Computed values

When MnFeAuAl [F-43m] is calculated with MACE-MPA-0 (machine-learned potential), the atomic volume is 14.1 Å^3/atom.

When LaBiGa2O6 [P4/mmm] (P = 6 GPa) is calculated with PBE, the atomic volume is 11.6 Å^3/atom.

We ran MACE-MPA-0 (machine-learned potential) on NaGdGa6 [P4/mmm] and found that its atomic volume is 19.6 Å^3/atom.

When B2NP [P-6m2] (P = 1.5 GPa) is calculated with PBE+D3(BJ), the atomic volume is 11.6 Å^3/atom.

When Cd2ZnSeTe2 [P3m1] is calculated with PBEsol, the atomic volume is 30.1 Å^3/atom.

When MgGeO2 [C2/m] is calculated with rev-vdW-DF2, the atomic volume is 12.2 Å^3/atom.

When paratellurite (TeO2) is calculated with PET-OMAD-S (machine-learned potential), the atomic volume is 14.5 Å^3/atom. Measurements on it find a volume of 14.66 Å³/atom (diffraction).

When In2AlN3 [P-3m1] is calculated with MACE-MPA-0 (machine-learned potential), the atomic volume is 11.5 Å^3/atom.